Simulation summary

| Compound | Symmetry | Case | Theory | Remark | Result | observed |
|---|---|---|---|---|---|---|
| TlAgSe2 | P-31m, #162 | - | vdW-DF-cx | - | magnetization M 0.0 Bohr magnetons per atom | - |
| rutile zinc(II) fluoride | - | on the r2SCAN structure | AFQMC, under hydrostatic pressure | in a supercell of 12 atoms, carried to the infinite crystal by the RPA | incompressibility 116 GPa | bulk modulus = 109.57 GPa (rutile, 298 K, isothermal, Hill average of single-crystal constants, ultrasonic pulse) |
| wurtzite-derived Zn2PN3 | - | on the r2SCAN structure | DD-RSH-CAM with spin-orbit coupling | - | theoretical smallest direct band-gap energy E_g,dir 5.66 eV | - |
| barium diazide | P2_1/m, #11 | - | B3LYP | of the electrons alone, at long wavelengths | refractive index 1.66; birefringence Δn 0.294 | - |
| cotunnite-type PbBr2 | Pnma | on the r2SCAN+rVV10 structure | HISS | - | theoretical E_g 4.4 eV | optical gap = 3.97 eV (8 K, polarized reflectance) |
| barium manganese trioxide | P6_3mc, #186 | - | PBE+U | of the electrons alone, at long wavelengths | refractive index 2.25; birefringence Δn 0.546 | - |
| tetragonal BiOI | P4/nmm | - | optB88-vdW | - | average volume per atom 25 A^3/atom | volume = 24.16 Å³/atom (diffraction) |
| NaInTe2 | I4/mcm, #140 | - | PBE+D3 | - | theoretical smallest direct band-gap energy E_g,dir 0.69 eV | - |